Calculated properties

Q: What does MACE-MPA-0 (machine-learned potential) give for WCo4NiSi9 (R3m)?
A: The cell volume per atom is 13 Å^3/atom.

Q: What does r²SCAN give for La3Li2Sn2 (Immm) (-2.4% biaxial strain in the (001) plane)?
A: The cell volume per atom is 29 Å^3/atom.

Task: estimate the r²SCAN result for NaBaTiBiO6 (F-43m).
Answer: cell volume per atom 13 Å^3/atom

Task: estimate the GGA-PBEsol result for LaCuSb2O7Cl (P4/mmm) (at 6 GPa).
Answer: cell volume per atom 14 Å^3/atom

Q: What does GGA-PBEsol give for Sc3Hf2N4 (R-3m) (-0.5% uniaxial strain along [0001])?
A: The cell volume per atom is 13 Å^3/atom.

Q: What does PET-OMat-S (machine-learned potential) give for ordered In0.75Ga0.25As (I4/mmm) (-1.6% biaxial strain in the (001) plane)?
A: The cell volume per atom is 22 Å^3/atom.

Task: estimate the GGA-PBEsol result for hexagonal WO3 (P6/mmm) (+2% biaxial strain in the (11-20) plane).
Answer: cell volume per atom 16 Å^3/atom
As measured, unstrained WO3 (P6/mmm) has a volume of 14.99 Å³/atom (diffraction).

Task: estimate the r2SCAN+SOC result for AuIn2 (Fm-3m) (-1.5% uniaxial strain along [111]).
Answer: cell volume per atom 23 Å^3/atom
In experiments on unstrained AuIn2 (Fm-3m), the volume is 22.91 Å³/atom (diffraction).

Task: estimate the GGA-PBEsol result for Ti3Ni4 (I4/mmm).
Answer: cell volume per atom 13 Å^3/atom
As measured, Ti3Ni4 (R-3) has a volume of 13.23 Å³/atom (diffraction).

Task: estimate the HSE result for Sc4SnSb2Se (I-42m).
Answer: cell volume per atom 34 Å^3/atom

Task: estimate the r2SCAN+D3(BJ) result for SnF4 (C2/c) (at 4 GPa).
Answer: cell volume per atom 11 Å^3/atom
In the lab, SnF4 (I4/mmm) at ambient pressure shows a volume of 13.01 Å³/atom (diffraction).

Task: estimate the PET-MAD-S 1.6 (machine-learned potential) result for bcc Cu.
Answer: cell volume per atom 11 Å^3/atom
As measured, Cu (Fm-3m) has a volume of 11.49 Å³/atom (180 K, diffraction).

Q: What does r²SCAN give for Y7LuC3N (R3m) (at 4.5 GPa)?
A: The cell volume per atom is 21 Å^3/atom.

Task: estimate the r2SCAN+rVV10 result for Pb3MgO (Pm-3m).
Answer: cell volume per atom 25 Å^3/atom

Q: What does PET-MAD-S 1.6+D3(BJ) (machine-learned potential) give for AlSCl (R3m)?
A: The cell volume per atom is 23 Å^3/atom.

Q: What does rev-vdW-DF2 give for HfSn2SSe5 (P3m1) (+1.5% uniaxial strain along [1-100])?
A: The cell volume per atom is 26 Å^3/atom.

Q: What does GGA-PBEsol give for Na2Al2SeS3 (C2)?
A: The cell volume per atom is 23 Å^3/atom.

Q: What does GGA-PBEsol give for Mg2Nb2O7 (C2/m)?
A: The cell volume per atom is 13 Å^3/atom.

Task: estimate the GGA-PBEsol result for In6AlP7 (R3m).
Answer: cell volume per atom 25 Å^3/atom

Q: What does MACE-MPA-0 (machine-learned potential) give for La3SnN2 (I4/mmm)?
A: The cell volume per atom is 24 Å^3/atom.

Task: estimate the r²SCAN result for Mn4Ir2Co (R-3m).
Answer: cell volume per atom 15 Å^3/atom

Task: estimate the DFT-LDA result for Pb4SSe2Te (F222).
Answer: cell volume per atom 28 Å^3/atom

Task: estimate the HSE result for WAu4 (I4/m).
Answer: cell volume per atom 17 Å^3/atom

Q: What does MACE-MPA-0 (machine-learned potential) give for G-phase MnAl12 (-0.75% uniaxial strain along [111])?
A: The cell volume per atom is 16 Å^3/atom.

Q: What does r²SCAN give for WPd3Cu2 (P4/mmm)?
A: The cell volume per atom is 14 Å^3/atom.

Q: What does r2SCAN+D3(BJ) give for C2Cl4N3As (Cmcm)?
A: The cell volume per atom is 20 Å^3/atom.

Task: estimate the PET-OMAD-S (machine-learned potential) result for Mo6Ni7 (R-3m) (+1% uniaxial strain along [1-100]).
Answer: cell volume per atom 13 Å^3/atom

Q: What does GGA-PBEsol give for MgLa2HfO6 (R-3)?
A: The cell volume per atom is 13 Å^3/atom.

Task: estimate the GGA-PBEsol result for FePt2Ni (P4/mmm) (+1.5% biaxial strain in the (001) plane).
Answer: cell volume per atom 13 Å^3/atom

Q: What does SevenNet-0 (machine-learned potential) give for CdCu4O5 (I4/mmm)?
A: The cell volume per atom is 11 Å^3/atom.

Q: What does Stillinger-Weber (force field) give for ordered Cd0.6Hg0.4S (Imm2)?
A: The cell volume per atom is 25 Å^3/atom.

Task: estimate the GGA-PBEsol result for CdSnSTe (P21/m).
Answer: cell volume per atom 25 Å^3/atom